Within rev-vdW-DF2, ordered Zn0.75Hg0.25S (space group P-43m) is found to have a highest zone-centre vibration of the computed cell of 305.1 cm⁻¹.
Au2LuO6Sc (space group P2/m) was studied in r2SCAN+rVV10, where its calculated band gap equals 0.31 eV.
Within optB86b-vdW, Ca3F2Sn (space group Cmcm) is found to have a calculated band gap of 1.01 eV.
Within HSE, Ca4N2ClI (space group P-6m2) is found to have a lattice constant a of 3.725 Å, a lattice constant c of 13.93 Å, a density of 3.480 g/cm³, a mean distance to the nearest neighbour of 2.632 Å, a shortest distance from Ca to its first shell of neighbours of 2.464 Å and a longest distance from Ca to its first shell of neighbours of 2.466 Å.
CsSrH2F (space group P4/mmm) (at 1.5 GPa) was studied in r²SCAN, where its lattice constant a equals 4.740 Å, its lattice constant c equals 4.726 Å, its density equals 3.778 g/cm³, its mean distance to the nearest neighbour equals 2.562 Å, its shortest distance from H to its first shell of neighbours equals 2.370 Å and its longest distance from H to its first shell of neighbours equals 2.370 Å.
Within GGA-PBEsol, NbP2Ti (space group P-3m1) is found to have an elastic constant C13 of 156.4 GPa, an elastic constant C33 of 317.9 GPa, an elastic constant C44 of 182.9 GPa, a Drude plasma energy (mean over directions) of 3.914 eV, a Drude plasma energy (along c) of 3.917 eV and a resistivity times mean free path, ρλ (mean over directions) of 12.17 10⁻¹⁶ Ω m².
Within rev-vdW-DF2, GaHfS (space group P4/nmm) is found to have an energy of formation of -1.15 eV/atom.
Within HSE, KS2Tl (space group P-6m2) is found to have an energy of formation of -0.63 eV/atom.
Within HSE, As4In5N (space group Imm2) is found to have an energy of formation of -0.17 eV/atom.
ordered Sc0.25Ga0.5Al0.25N (space group Pmm2) was studied in HSE, where its calculated band gap equals 3.75 eV.
ordered Mg0.5Zn0.5Se0.75Te0.25 (space group R3m) was studied in HSE, where its calculated band gap equals 1.79 eV.
Within rev-vdW-DF2, Ca2AgCd (space group Fm-3m) is found to have a volume of 25.9 Å³/atom.
Au2GaInZn (space group P3m1) was studied in PET-MAD-S 1.6 (machine-learned potential), where its elastic constant C44 equals 11.51 GPa, its Poisson's ratio (Hill average) equals 0.460, its longitudinal speed of sound in a polycrystal equals 2.761 km/s, its transverse speed of sound in a polycrystal equals 0.754 km/s and its elastic Debye temperature equals 94.52 K.
MgScZr4 (space group Cmmm) was studied in GGA-PBEsol (remark: without LO-TO splitting), where its top optical phonon equals 263 cm-1.
YSeO3F (space group P21/m) (+0.75% uniaxial strain along [100]) was studied in r2SCAN+D3(BJ)-ATM, where its static permittivity equals 7.6.
Within r²SCAN, Al2GaN2P (space group Cm) is found to have a density of states within about 0.4 eV of the Fermi level of 0.065 states/eV per atom and a highest zone-centre vibration of the computed cell of 723.8 cm⁻¹.
Within r²SCAN, RuSn3Sr (space group I4mm) is found to have a density of 6.988 g/cm³, a mean distance to the nearest neighbour of 2.760 Å, a lattice constant a of 4.835 Å, a lattice constant c of 11.07 Å and a mean distance from the Sn site to its first shell of neighbours of 2.840 Å.
Within HSE, ordered Mg0.25Cd0.75Se0.25S0.25Te0.5 (space group Pm) is found to have a calculated band gap of 1.62 eV.
Within rigid-ion Morse (force field), lithium niobate-type MgO3Ti is found to have a volume of 10.3 Å³/atom. In experiments on MgO3Ti (R-3), the volume is 10.25 Å³/atom (diffraction).
Ga2P2Sr (space group R-3m) was studied in r2SCAN+SOC, where its hole mass (harmonic mean over directions) equals 0.139 m_e.
Within PET-MAD-S 1.6 (machine-learned potential), Mg2V2O7 (space group C2/m) (-1% biaxial strain in the (100) plane) is found to have a volume of 12.0 Å³/atom. Experimentally, unstrained Mg2V2O7 (P-1) has a volume of 12.13 Å³/atom (diffraction).
Within HSE, GeNiSn (space group F-43m) is found to have a density of states within about 0.2 eV of the Fermi level of 0.297 states/eV per atom and a mean Fermi velocity of 10.17 10⁵ m/s.
Within GGA-PBEsol, NbO4Y (space group P2/c) (+1.2% uniaxial strain along [100]) is found to have a lowest optical phonon at the zone centre (negative if imaginary) of 144.2 cm⁻¹.
Within SevenNet-0 (machine-learned potential), Cu3Al3Se4S2 (space group Cm) is found to have a transverse speed of sound in a polycrystal of 2.205 km/s and an elastic Debye temperature of 266.7 K.